orthorhombic perovskite strontium hafnate [Pnma], based on the r2SCAN crystal structure
functional: G0W0 from r2SCAN
calculated band gap: 6.63 eV
lab value: SrHfO3 (Pnma): band gap = 6.1 eV (film, spectroscopic ellipsometry)

rock-salt cesium hydride [Fm3̄m]
functional: vdW-DF-cx
ΔHf: -0.26 eV/atom
lab value: formation enthalpy = -12 kcal/mol (298 K)

tetragonal CZTSe [I4̄2m]
functional: r2SCAN+rVV10
volume per atom: 22.8 Å³ per atom
lab value: volume = 22.93 Å³/atom (diffraction)

AlB2-type niobium diboride
functional: rev-vdW-DF2
ΔHf: -0.74 eV/atom
lab value: formation enthalpy = -251 kJ/mol

triclinic SnAu₂K₂S₄ [P1̄]
functional: r2SCAN0
ΔHf: -0.85 eV/atom

orthorhombic EuLiPSe₄ [Ama2]
functional: PBE0
remark: in its own antiferromagnetic order
net magnetization: 0.00 μB per atom

tetragonal SnCdTl₂Se₄ [I4̄2m]
functional: RPBE
lattice parameter along the a axis: 8.543 Å
cell length c: 7.137 Å
lab value: a = 8.049, c = 6.857 Å (polycrystal, powder X-ray diffraction)

ferberite (iron tungstate) [P2/c]
functional: r²SCAN
remark: in its own antiferromagnetic order
net magnetization: 0.00 μB per atom

CdI2-type manganese(II) iodide, r2SCAN+U+rVV10 relaxed structure
functional: r2SCAN+DMFT on the frontier bands at 600 K, paramagnetic
calculated band gap: 3.80 eV
lab value: MnI2 (P-3m1): band gap = 4.4 eV (film, 1 layer, scanning tunnelling microscopy and spectroscopy)

LuNi2B2C [I4/mmm]
functional: HSEsol
net magnetization: 0.06 μB per atom

orthorhombic potassium sulfate [Pnma]
functional: revTPSS
remark: without LO-TO splitting
highest-frequency Γ mode without LO–TO splitting: 1133 cm-1
lab value: highest zone-centre phonon = 1146 cm⁻¹ (powder, Raman)

rhombohedral indium hydroxide [R3̄], based on the r2SCAN crystal structure
functional: PBE0
calculated band gap: 5.37 eV
lab value: In(OH)3 (cubic, Im-3): band gap = 4.99 eV (powder, UV-vis diffuse reflectance)

rhodochrosite (manganese carbonate) [R3̄c]
functional: optB86b-vdW, Reuss's bound, as under hydrostatic pressure
compression modulus: 101 GPa
lab value: bulk modulus = 107 GPa

CaTaO2N [Pmc21]
functional: PBE0
calculated band gap: 3.49 eV
lab value: CaTaO2N (perovskite, Pnma): optical gap = 2.4 eV (powder, 298 K, diffuse reflectance onset)

monoclinic FePb₄Sb₆S₁₄ [P2₁/c]
functional: r2SCAN+D4
single-crystal elastic constant C33: 56.7 GPa
single-crystal elastic constant C44: 22.8 GPa
single-crystal elastic constant C66: 11.7 GPa

cubic uranium dioxide
functional: r2SCAN+rVV10
volume per atom: 13.5 Å³ per atom
lab value: volume = 13.63 Å³/atom (diffraction)